First-principles data

When SrLiIn4Pd2 (Immm) is calculated with DFT-LDA, the average volume per atom is 21.0 Å3/atom.
When Mn₂CoGa (F4̄3m) ((111) biaxial strain, ε = +2.4%) is calculated with SevenNet-l3i5 (machine-learned potential) (remark: without LO-TO splitting), the ω_max(Γ) is 226 1/cm.
When CdNiC₂O₆ (R3̄) is calculated with HSE06 hybrid DFT, the cell length a is 4.760 angstrom, the c-axis lattice parameter is 15.69 angstrom, the density ρ is 4.711 g cm⁻³, the avg. NN distance rNN is 1.463 angstrom, the shortest C–X distance (X in the first shell) is 1.279 angstrom and the maximum first-shell bond length around carbon is 1.279 angstrom.
When HgCd4SeTe4 (R3m) (+1.5% biaxial strain in the (0001) plane, other dimensions held) is calculated with Stillinger-Weber (force field), the total energy per atom referenced to zero strain is 4.759 meV per atom and the average in-plane stress (tensile positive) is 1.511 GPa.
When CoNiZn₂ (P4/mmm) is calculated with PET-OMat-S (machine-learned potential), the formation energy is -0.12 eV/atom.
When SrBiSbSnO₆ (R3) is calculated with DFT-LDA, the directional harmonic mean hole mass ⟨1/mh*⟩⁻¹ is 3.353 m0.
When ScHf₄Ti (Amm2) ((100) biaxial strain, ε = +1.2%) is calculated with PET-OMat-S (machine-learned potential), the lowest q = 0 optical phonon frequency ν_opt (minus sign if imaginary) is 86.09 1/cm.
When tetragonal CHN (at 1.5 gigapascals) is calculated with rVV10, the lowest q = 0 optical phonon frequency ν_opt (minus sign if imaginary) is 250.8 1/cm.
When beta-C₂H₂O₄ (at 1 gigapascals) is calculated with G0W0+BSE, the electron–hole binding energy of the lowest direct excitonic state is 2.908 eV, the lowest dipole-allowed exciton energy is 6.211 eV and the real part of the complex refractive index at 589 nm with excitonic effects is 1.604.
We ran HSE06 hybrid DFT on Hf₄CN₃ (Amm2) and found that its formation energy is -1.07 eV/atom.
We ran r²SCAN+D4+SOC on Na₃Ba₃AsSb₂ (P6̄2m) and found that its formation energy is -1.05 eV/atom.
We ran r2SCAN meta-GGA on WIr₃O₈ (R3̄) and found that its formation energy is -1.20 eV/atom.
We ran vdW-DF3-opt1 on LaAlO₃ (Imma) and found that its average volume per atom is 10.9 Å3/atom. Experiment gives LaAlO3 (Pm-3m) a volume of 11.08 Å³/atom (diffraction).
We ran vdW-DF-C09 on ZnSc4P4S (R3m) and found that its calculated Eg (direct) is 1.274 eV.
We ran GGA-PBEsol on In4Ga2P3As3 (P3m1) (at 1 GPa) (remark: doubtful: differences from other cells or methods may come from unequal k-meshes, smearings or other settings; without LO-TO splitting) and found that its ω_max(Γ) is 359 1/cm.
We ran GGA-PBEsol on SrCuNiP₂ (I4̄m2) and found that its bulk modulus is 107 GPa.